Calculated properties

K2SiN2 (Ibam) by HSE06 → calculated minimum direct band gap 3.52 eV
NaBeAs (P-6m2) by HSE06 → calculated band gap 1.04 eV
KSbS2 (Cc) by r²SCAN+rVV10 → calculated band gap 1.95 eV [expt.: KSbS2 (C2/c): band gap 1.67 eV (polycrystal, 300 K, database entry flagged as not calculated)]
Ra2VSi2O7Br (P4bm) by r²SCAN+U → net spin moment 0.00 μB per atom
Bi3GaPoTe4 (P3m1) by HSE06 → calculated band gap 0.47 eV
LuCrSe3 (R3c), transition: Curie by r²SCAN+rVV10 fit to orders, mean field → mean-field Curie temperature from energy mapping 123 K
K4ScCr2F12 (Fdd2) by r²SCAN+U → volume per atom 15.0 Å^3/atom
Zr3Ru (I-42m) by r²SCAN → ρ 7.57 g/cm^3, energy relative to competing phases 57 meV/atom, cohesive energy of the solid 6.14 eV atom⁻¹, D(EF) 1.17 per eV per atom
Ni3PbSbS2 (R-3m) by r²SCAN → ΔHf -0.35 eV atom⁻¹
Sr3V2H2O5 (Immm) by r²SCAN linear response, Monte Carlo → linear-response Néel temperature TN 234 K
MoFeB (Pnma), spin polarization neglected by r²SCAN → modulus of rigidity (G) 150 GPa, tensile modulus 392 GPa
SmZnGa (P6_3/mmc) by r²SCAN → volume per atom 21.1 Å^3/atom
Pa2CoP2 (P6_3/mmc) by r²SCAN (remark: the magnetic order is undecided) → maximum local magnetic moment 0.14 Bohr magnetons, Js 0.05 T, magnitude of the spin polarization at the Fermi level 16 %, E(lowest non-FM order) − E(FM) 1 meV per magnetic atom
CuNiO(SO4) (C2/m) by r²SCAN+U → calculated band gap 1.39 eV
Fe2TeO5 (P2_1) by r²SCAN+rVV10 → maximum local magnetic moment 3.70 Bohr magnetons, Js 0.00 T, E(lowest non-FM order) − E(FM) -239 meV per magnetic atom
Ba2SrIrO6 (C2/m) by PBE → maximum local magnetic moment 1.10 Bohr magnetons, Js 0.00 T, E(lowest non-FM order) − E(FM) -59 meV per magnetic atom
CrB-type MoB by PBE → volume per atom 10.4 Å^3/atom [expt.: MoB (I41/amd): volume 10.23 Å³/atom (diffraction)]
Tl2Hg3Te4 (P4_2/nnm) by r²SCAN+rVV10 → ρ 8.58 g/cm^3, cohesive energy of the solid 2.01 eV atom⁻¹, D(EF) 0.06 per eV per atom
Ag2SnSeS2 (Cc) by PBE → volume per atom 26.1 Å^3/atom
LuMnCo4 (P6/mmm), double counting: fixed, kelvin: 600 by PBEsol+DMFT at 600 K with a fixed double counting → smaller of the magnetic-ion shares of the valence and conduction band edge states in DMFT, taken as 0 when no gap exists or a wide band sets it 0.0 %
Fe(OH)2F (Cc) by r²SCAN+U → volume per atom 8.4 Å^3/atom
KNiCrF6 (P42/mmc) by PBE → ΔHf -2.38 eV atom⁻¹
Rb2HgPtCl6 (I4/mmm) by r²SCAN → volume per atom 29.6 Å^3/atom
Rb2NbSCl5 (P4mm) by r²SCANh → volume per atom 29.7 Å^3/atom
FePSe3 (R-3) by r²SCAN+rVV10 → volume per atom 22.3 Å^3/atom [expt.: FePSe3 (R3): volume 22.43 Å³/atom (diffraction)]
CaGe(BO3)2 (R-3) by AFQMC on cohesion (with the RPA's size correction) → AFQMC cohesive energy 6.08 eV atom⁻¹, ratio of the correlation contribution to the total cohesive energy 31 %
SrAlSnH (P4/nmm) by r²SCAN → net spin moment 0.00 μB per atom
CoVO3 (P-1) by r²SCAN+U → modulus of rigidity (G) 76 GPa, tensile modulus 200 GPa
Li5Mn4O10 (C2) by r²SCAN+U (remark: the magnetic order is undecided) → net spin moment 0.05 μB per atom
PdPtTe2 (R3m) by r²SCAN+rVV10 → volume per atom 22.8 Å^3/atom
LiCuSc2S4 (C2/m) by r²SCAN → net spin moment 0.00 μB per atom
CaBeCl4 (I4_1/a) by a learned potential, on a structure that the potential relaxed and DFT didn't → mean atomic volume of the structure optimised with a machine-learned potential and not with DFT 20.85 Å^3/atom, E_f (MLIP energy and geometry, not DFT-relaxed) -2.204 eV atom⁻¹, ML-potential decomposition energy (negative if stable, structure relaxed by the potential and not by DFT) 42 meV/atom